Crystal, Space group, System, Method, Remark, Result, experiment
AgCdSbS4, C2, I-4 order, r2SCAN50, -, theoretical band gap 4.82 eV, -
Ti3CoPt2Si3, P3m1, -, PBEsol+SOC, -, density of states within about 0.2 eV of the Fermi level 0.574 states/eV per atom, -
Pb2SnHg2Se5, R3m, -, N12, -, density of states within about 0.2 eV of the Fermi level 0.159 states/eV per atom, -
GeClF3, Cmc2_1, under 3 GPa pressure, r²SCAN, doubtful, hole mass (harmonic mean over directions) 3.005 m_e, -
CdTiWO6, P-31c, -, GGA-PBEsol, -, bulk modulus 131 GPa, -
In3B3N4As2, Amm2, -, rev-vdW-DF2, -, volume 16.7 Å³ per atom, -
VMo5Si2, P-4m2, -, r2SCAN+rVV10, -, density of states within about 0.2 eV of the Fermi level 0.471 states/eV per atom, -
Hg5SnSe4Te2, Pmm2, -, rMS-RPBEl, -, density of states within about 0.4 eV of the Fermi level 0.451 states/eV per atom, -
delafossite AgInO2, R-3m, -, HSE, -, volume 14.9 Å³ per atom, volume = 14.63 Å³/atom (diffraction)
C16H10ZnN4O2, P-1, at 2 GPa, rVV10, -, hole mass (harmonic mean over directions) 1.971 m_e, -
Sc2GeO5, C2/c, -, HSE, doubtful, hole mass (harmonic mean over directions) 2.724 m_e, -
AgAlSiSe4, I-4, -, GGA-PBEsol, -, electron effective mass 0.20 electron masses, -
Ag3CuSe2, R32, -1% (11-20) biaxial strain, r2SCAN+SOC, -, volume 21.1 Å³ per atom, -
Fe3Co4Ni5, P4/mmm, -, EAM (force field), -, lowest optical phonon at the zone centre (negative if imaginary) 105.3 cm⁻¹, -
RuIr3O8, Immm, -, r²SCAN, -, longest distance from Ir to its first shell of neighbours 2.003 Å, -
PtI2Br, C2/c, +1% (001) biaxial strain, HSE, -, lattice constant a 7.361 Å; lattice constant b 12.27 Å; lattice constant c 13.32 Å; density 6.005 g/cm³; mean distance to the nearest neighbour 2.537 Å; shortest distance from I to its first shell of neighbours 2.609 Å, -